According to r²SCAN, NaRa2PuO6 (space group Fm-3m, no. 225) has an atomic volume of 16.2 Å3/atom.

According to r²SCAN, Dy3FeGaSe7 (space group P63, no. 173) has an atomic volume of 23.4 Å3/atom. In experiments on it, the volume is 23.07 Å³/atom (293 K, diffraction).

At the r²SCAN+U level, Am2ZrTiO6 (space group I4/m, no. 87) shows an atomic volume of 12.9 Å3/atom.

According to r²SCAN, ThPa4O10 (space group R-3m, no. 166) has an atomic volume of 13.7 Å3/atom.

At the r²SCAN level, PmSmTb2N4 (space group P2/m, no. 10) shows an atomic volume of 15.7 Å3/atom.

According to r²SCAN, NbPt9Zn2 (space group P4/mmm, no. 123) has an atomic volume of 15.1 Å3/atom.

At the r²SCAN level, Co3GaGe2 (space group P6/mmm, no. 191) shows an atomic volume of 13.7 Å3/atom.

According to r²SCAN, La2MgSn8 (space group P4/mmm) has an atomic volume of 27.8 Å3/atom.

According to r²SCAN, CsCl-type LiPd (space group Pm-3m, no. 221) has an atomic volume of 13.0 Å3/atom. When it is measured, the volume is 13.19 Å³/atom (diffraction).

At the r²SCAN level, RbTb2CuS4 (space group Cmcm, no. 63) shows an atomic volume of 23.6 Å3/atom.

At the r²SCAN level, BaSr2In2 (space group P4/mbm) shows an atomic volume of 37.3 Å3/atom.

According to r²SCAN+rVV10, Cs3InU3S8 (space group R-3m, no. 166) has an atomic volume of 30.8 Å3/atom.

According to r²SCAN, Sr2Pt3AuSi4 (space group P-4m2) has an atomic volume of 18.7 Å3/atom.

At the r²SCAN+rVV10 level, RbCuMgSe2 (space group Cmme, no. 67) shows an atomic volume of 26.4 Å3/atom.

At the r²SCAN+rVV10 level, C16H6O10Ti2 (space group I4122, no. 98) shows an atomic volume of 20.1 Å3/atom.

According to r²SCAN+rVV10, Cs2PbCl2F2 (space group I4/mmm, no. 139) has an atomic volume of 28.9 Å3/atom.